1. Zr2V3Pb3Si [P-62m, #189]: PBE net magnetic moment 0.00 μB/atom
2. Ru7Co [Pmmm, #47]: PBE net magnetic moment 0.13 μB/atom
3. TiFePt3Ni3 [P-4m2, #115], on the lattice of CoFePt3Ni3: PBEsol net magnetic moment 0.66 μB/atom
4. Ni [I4/mmm], at 8 GPa: r²SCAN net magnetic moment 0.62 μB/atom; vs experiment: Ni (fcc, Fm-3m) at ambient pressure: saturation moment per atom 0.61 μB (0 K)
5. FeBi2SnO6 [Cm, #8]: PBE (remark: not the ground state) net magnetic moment 0.40 μB/atom
6. Rb2VCrF8 [P2/c, #13]: PBE+U net magnetic moment 0.42 μB/atom
7. C15 HfCo2 [Fd-3m], +2% uniaxial strain along [001]: PBE (remark: doubtful) net magnetic moment 0.44 μB/atom
8. CaCu5-type YCo5: LDA (remark: doubtful: the smearing may have much effect on the result) net magnetic moment 1.09 μB/atom; vs experiment: saturation moment per atom 1.383 μB (low-temperature magnetization)
9. NiCoPt2 [Cmmm], -1% biaxial strain in the (010) plane: PBEsol net magnetic moment 0.81 μB/atom
10. FeIr2Ni [P4/mmm, #123]: PBE (remark: not the ground state; doubtful) net magnetic moment 0.84 μB/atom
11. FeTaO4 [F222, #22]: r²SCAN net magnetic moment 0.00 μB/atom
12. Cs2TlVF6 [Fm-3m, #225]: PBE net magnetic moment 0.20 μB/atom